First-principles data

Q: What does PBEsol give for Tl2PbCl4 (C2/m)?
A: The ρ is 5.336 g/cm^3, the average nearest-neighbor distance ⟨dNN⟩ is 2.914 Å, the unit-cell edge length a is 15.35 Å, the b-axis length is 4.236 Å, the c-axis length is 8.302 Å and the ∠(a, c) of the conventional cell is 119.1 °.

Q: What does r2SCAN give for GeO8Ti2Zr (Pmmm, No. 47)?
A: The ρ is 4.957 g/cm^3, the average nearest-neighbor distance ⟨dNN⟩ is 1.949 Å, the unit-cell edge length a is 3.014 Å, the b-axis length is 6.563 Å, the c-axis length is 6.564 Å and the Zr–neighbour distance averaged over the 6 closest atoms is 2.045 Å.

Q: What does r2SCAN give for Pb2S3Te2Zn3 (R3m, No. 160)?
A: The ρ is 5.635 g/cm^3, the average nearest-neighbor distance ⟨dNN⟩ is 2.552 Å, the unit-cell edge length a is 4.063 Å, the c-axis length is 59.49 Å and the avg. NN distance at the Pb site (4 neighbors) is 3.006 Å.

Task: estimate the HSE06 result for BrCdCl5IrRb (P1, No. 1).
Answer: ρ 3.846 g/cm^3, average nearest-neighbor distance ⟨dNN⟩ 2.503 Å, unit-cell edge length a 6.559 Å, b-axis length 6.646 Å, c-axis length 7.374 Å and Cl–neighbour distance averaged over the 2 closest atoms 2.502 Å

Task: estimate the r2SCAN result for the Pd-Ag-Au-Sn compound Pd6AgAu3Sn2 (Cm, No. 8).
Answer: ρ 13.14 g/cm^3, average nearest-neighbor distance ⟨dNN⟩ 2.778 Å, unit-cell edge length a 8.478 Å, b-axis length 7.616 Å, c-axis length 6.514 Å and ∠(a, c) of the conventional cell 108.9 °

Task: estimate the r2SCAN result for the Pd-Sn compound PdSn (P6_3/mmc, No. 194).
Answer: ρ 9.291 g/cm^3, average nearest-neighbor distance ⟨dNN⟩ 2.738 Å, unit-cell edge length a 4.080 Å, c-axis length 5.581 Å and avg. NN distance at the Pd site (8 neighbors) 2.751 Å

Q: What does HSE06 give for CdIn2SiAs2P2 (Fmm2)?
A: The ρ is 4.877 g/cm^3, the average nearest-neighbor distance ⟨dNN⟩ is 2.407 Å, the unit-cell edge length a is 8.331 Å, the b-axis length is 8.367 Å, the c-axis length is 11.37 Å and the As–neighbour distance averaged over the 4 closest atoms is 2.561 Å.

In the lab, CaIn2S4 (Fd-3m) shows a density of 4.1 g/cm³ (spinel) and a = 10.774 Å (diffraction).
Task: estimate the r2SCAN result for CaIn2S4 (Fd-3m).
Answer: ρ 3.803 g/cm^3, average nearest-neighbor distance ⟨dNN⟩ 2.654 Å, unit-cell edge length a 11.16 Å and S–neighbour distance averaged over the 4 closest atoms 2.656 Å

Task: estimate the HSE06 result for As3PSiSnZn2 (P1, No. 1).
Answer: ρ 4.846 g/cm^3, average nearest-neighbor distance ⟨dNN⟩ 2.372 Å, unit-cell edge length a 5.691 Å, b-axis length 5.707 Å, c-axis length 6.903 Å and As–neighbour distance averaged over the 4 closest atoms 2.482 Å

Q: What does r2SCAN give for ScInGa2N4 (I-4)?
A: The ρ is 5.641 g/cm^3, the average nearest-neighbor distance ⟨dNN⟩ is 2.002 Å, the unit-cell edge length a is 4.752 Å, the c-axis length is 9.262 Å and the avg. NN distance at the Sc site (4 neighbors) is 2.094 Å.

Q: What does r2SCAN give for CdHgSe2Te4Zn4 (P2, No. 3)?
A: The ρ is 6.646 g/cm^3, the average nearest-neighbor distance ⟨dNN⟩ is 2.628 Å, the unit-cell edge length a is 4.390 Å, the b-axis length is 9.745 Å, the c-axis length is 7.265 Å and the ∠(a, c) of the conventional cell is 92.44 °.

Task: estimate the r2SCAN result for the Hf-Ta-W-Mo compound HfTaWMo (Pm, No. 6).
Answer: ρ 15.17 g/cm^3, average nearest-neighbor distance ⟨dNN⟩ 2.768 Å, unit-cell edge length a 2.899 Å, b-axis length 4.561 Å, c-axis length 5.395 Å and ∠(a, c) of the conventional cell 101.3 °

Task: estimate the r2SCAN result for tantalum hafnium indium carbide (TaHfInC) (P-3m1, No. 164).
Answer: ρ 12.24 g/cm^3, average nearest-neighbor distance ⟨dNN⟩ 2.424 Å, unit-cell edge length a 3.233 Å, c-axis length 14.57 Å and avg. NN distance at the Hf site (3 neighbors) 2.243 Å

Task: estimate the r2SCAN result for Al2AsGa2Sb3 (P3m1, No. 156).
Answer: ρ 4.794 g/cm^3, average nearest-neighbor distance ⟨dNN⟩ 2.582 Å, unit-cell edge length a 4.253 Å, c-axis length 14.01 Å and avg. NN distance at the Sb site (4 neighbors) 2.637 Å

Task: estimate the HSE06 result for GaMnO8P2 (C2, No. 5).
Answer: ρ 3.052 g/cm^3, average nearest-neighbor distance ⟨dNN⟩ 1.582 Å, unit-cell edge length a 6.064 Å, b-axis length 7.629 Å, c-axis length 7.405 Å and ∠(a, c) of the conventional cell 92.17 °

Task: estimate the r2SCAN result for hafnium mercury telluride (HfHgTe2) (R-3m, No. 166).
Answer: ρ 6.994 g/cm^3, average nearest-neighbor distance ⟨dNN⟩ 3.104 Å, unit-cell edge length a 3.970 Å, c-axis length 33.10 Å and avg. NN distance at the Te site (3 neighbors) 2.882 Å